Computed values

Within DFT-LDA, AlAsPTl [R3m, rhombohedral] is found to have a single-crystal elastic constant C33 of 126.5 GPa, a single-crystal elastic constant C44 of 29.11 GPa, a Voigt-Reuss-Hill Poisson ratio ν_VRH of 0.288, a polycrystalline longitudinal sound velocity of 4.413 km s⁻¹, a transverse elastic wave velocity in the polycrystal of 2.408 km s⁻¹ and an elastic Debye temperature θD of 276.6 K.

SeZr2 [P-3m1, trigonal] was studied in GGA-PBEsol, where its V/N equals 21.3 Å³ per atom. As measured, SeZr2 (Pnnm) has a volume of 19.91 Å³/atom (diffraction).

Within r²SCAN, Ge3SSe3Sn3Te2 [Cm, monoclinic] is found to have a transverse elastic wave velocity in the polycrystal of 1.822 km s⁻¹ and an elastic Debye temperature θD of 200.1 K.

Within GGA-PBEsol, CaAg2SiSTe3 [Cm] is found to have a wavenumber of the lowest-lying optical phonon at the Brillouin zone centre (negative if imaginary) of 16.48 cm⁻¹.

Within PET-OMAD-S (machine-learned potential), ordered Mg0.5Cd0.5Se [P4/mmm, tetragonal] is found to have a wavenumber of the lowest-lying optical phonon at the Brillouin zone centre (negative if imaginary) of 42.71 cm⁻¹.

aluminum monotelluride [Fm-3m, cubic] (uniaxially strained by +0.75% along [001]) was studied in PET-OMAD-S (machine-learned potential) (remark: without LO-TO splitting), where its highest Γ-point phonon frequency equals 166 cm⁻¹.

Li2N2Ti [P-3m1, trigonal] (uniaxially strained by -1.2% along [1-100]) was studied in GGA-PBEsol, where its wavenumber of the lowest-lying optical phonon at the Brillouin zone centre (negative if imaginary) equals 137.2 cm⁻¹, its average electronic part of the relative permittivity equals 10.30 and its directionally averaged long-wavelength refractive index equals 3.209.

Within HSE, MgPd5 [Cmmm] (+1.2% biaxial strain in the (001) plane) (remark: without LO-TO splitting) is found to have a highest Γ-point phonon frequency of 252 cm⁻¹.

Within r²SCAN, NbAs [I41md] (+5.4% shear strain between [100] and [001]) is found to have a mean nearest-neighbour distance of 2.601 Å, a shortest As–X distance (X in the first shell) of 2.584 Å and a longest As–X distance (X = first-shell neighbor) of 2.666 Å.

Within rVV10, NbMoS3Se [P3m1] is found to have a wavenumber of the lowest-lying optical phonon at the Brillouin zone centre (negative if imaginary) of 23.69 cm⁻¹.

ordered Mg0.2Cd0.8O [I4/m, tetragonal] was studied in GGA-PBEsol, where its density of states N(E) averaged over approximately EF ± 0.2 eV equals 0.128 states/eV per atom.

Within r²SCAN, ZrNbSn [I4/mmm] (+2% biaxial strain in the (110) plane) (remark: without LO-TO splitting) is found to have a highest Γ-point phonon frequency of 230 cm⁻¹.

Within HSE, YGaCO [R-3m] (on the lattice of ScGaCO) is found to have a calculated band gap of 1.35 eV.

cubic perovskite calcium stannate [Pm-3m, cubic] was studied in HSE, where its calculated minimum direct band gap equals 4.604 eV.

Pd3ScZn2 [P4/mmm, tetragonal] (at the lattice parameters of Mg2ScPd3) was studied in HSE, where its density of states N(E) averaged over approximately EF ± 0.2 eV equals 0.343 states/eV per atom.

Within rVV10, Br6F3Lu2Y [C2/m, monoclinic] ([001] axis strained by +1%, remaining dimensions unchanged) is found to have a wavenumber of the lowest-lying optical phonon at the Brillouin zone centre (negative if imaginary) of 39.81 cm⁻¹.

Co2GaGe [Fm-3m, cubic] ((001)-plane biaxial strain: +1.5%) was studied in HSE, where its wavenumber of the lowest-lying optical phonon at the Brillouin zone centre (negative if imaginary) equals 188.3 cm⁻¹.

indium arsenate [Cmcm, orthorhombic] was studied in PBE0, where its calculated minimum direct band gap equals 4.312 eV.

Nb3MoAl2C2 [P3m1] was studied in r²SCAN+SOC, where its density of states N(E) averaged over approximately EF ± 0.2 eV equals 0.366 states/eV per atom.

Within HISS, CNbSiZr [P-6m2, hexagonal] (at the lattice parameters of ZrNbAlC) is found to have a density of states N(E) averaged over approximately EF ± 0.2 eV of 0.371 states/eV per atom.

Within GGA-PBEsol, AlCa2NaS4 [I-42m, tetragonal] is found to have an effective mass of electrons of 0.31 m₀.

Within PET-OMAD-S (machine-learned potential), BiSe3Tl3 [R3m, rhombohedral] is found to have a single-crystal elastic constant C44 of 8.61 GPa, a Voigt-Reuss-Hill Poisson ratio ν_VRH of 0.331, a polycrystalline longitudinal sound velocity of 2.002 km s⁻¹, a transverse elastic wave velocity in the polycrystal of 1.006 km s⁻¹ and an elastic Debye temperature θD of 108.9 K.

ClI3PbTl2 [Cm, monoclinic] was studied in SevenNet-0 (machine-learned potential) (remark: doubtful: it relaxed to a cell whose proportions differ from the given one's by over 8%), where its elastic Debye temperature θD equals 67.36 K.

Within r²SCAN+SOC, PbSiSn2 [P3m1, trigonal] is found to have a density of states N(E) averaged over approximately EF ± 0.2 eV of 0.169 states/eV per atom.